DFT results

r2SCAN gives NiGa3 (Pnma, no. 62) a volume of 15 Å³/atom.
r2SCAN gives NbIrSi (P21/m, no. 11) a volume of 15 Å³/atom. In the lab, NbIrSi (Pnma) shows a volume of 14.76 Å³/atom (diffraction).
r2SCAN gives Mg9InGa2 (P4/mmm, no. 123) a volume of 21 Å³/atom.
r2SCAN predicts that Sr2OsO5 (Pnma, no. 62) has a volume of 14 Å³/atom.